formula, symmetry, system, functional, remark, result, lab value
tetragonal O3PbTi, P4mm, "+3% strain along [100], no Poisson relaxation", DFT (r2SCAN), -, "theoretical direct gap Eg,dir 3.271 eV", -
CN4Ta4V, Cm, uniaxial strain ∥ [001]: +1.5%, PET-MAD-S 1.6 (machine-learned potential), -, volume per atom 10.6 Å³ per atom, -
Mg2GeSiN4, I-4, -, DFT-PBEsol, without LO-TO splitting, maximum zone-center phonon frequency (no LO-TO splitting) 807 cm⁻¹, -
Hf3S5Se3Zr, Pm, uniaxial strain ∥ [100]: +4.5%, DFT (LDA), -, electron effective mass 0.45 m0, -
AlAuO2, P3m1, -, DFT (r2SCAN), -, average vF 1.477 10⁵ m/s, -
HfN2Ti, P3m1, keeping the TiMoN2 lattice, DFT-PBE, -, DOS within ~0.2 eV of EF 0.853 states/eV per atom; average vF 2.785 10⁵ m/s, -
Mg2SnSiO6, R3, -, DFT-PBE, -, elastic stiffness coefficient c33 248.2 GPa; elastic stiffness coefficient c44 70.51 GPa; Poisson's ratio (Voigt–Reuss–Hill average) 0.260; polycrystalline longitudinal elastic wave velocity vl 7.622 km/s; polycrystalline shear wave velocity 4.341 km/s; elastic Debye temperature θD 660.2 K, -
ClO4TbY2, P4/mmm, -, DFT-PBE, -, DOS within ~0.2 eV of EF 0.672 states/eV per atom; spin polarization ratio near the Fermi energy -94.82 %; highest spin magnetic moment among all atomic sites 5.839 μ_B, -
AlAsClCu, R3m, -, DFT-PBEsol, -, E_form -0.41 eV atom⁻¹, -
CoSO4, Cmcm, spins ferromagnetic, DFT-PBE, -, volume per atom 11.6 Å³ per atom, CoSO4 (Pnma): volume 11.45 Å³/atom (diffraction)
Sn3Ge3N8, Pm, -, DFT-PBEsol, -, lattice parameter a 8.268 Å; length of lattice vector b 3.241 Å; lattice parameter c 8.449 Å; density 5.730 g cm⁻³; mean nearest-neighbour distance 1.895 Å; β (conventional cell) 118.6 °, -
HgS5Zn4, R3m, "[0001], [11-20] shear strain component = +3.6%", PET-MAD-S 1.6 (machine-learned potential), -, total energy per atom referenced to zero strain 1.983 meV per atom; stress in shear 0.861 GPa, -
Mn3Co, P4/mmm, -, DFT-PBEsol, doubtful, magnetization M 1.43 μB/atom, -
tetragonal O3W, P4/nmm, -, DFT-PBE, -, density 6.718 g cm⁻³; mean nearest-neighbour distance 1.830 Å; lattice parameter a 5.343 Å; lattice parameter c 4.015 Å; minimum W–neighbor distance d_min 1.752 Å, "a = 5.25, c = 3.915 Å (tetragonal, above 700 °C); O3W (monoclinic, P21/c): density 7.2 g/cm³"
CoMgO4V, Pnma, -, PBE+U, -, E_form -2.22 eV atom⁻¹, -
Ge4SSe2Te, Pm, -, rev-vdW-DF2, -, volume per atom 24.1 Å³ per atom, -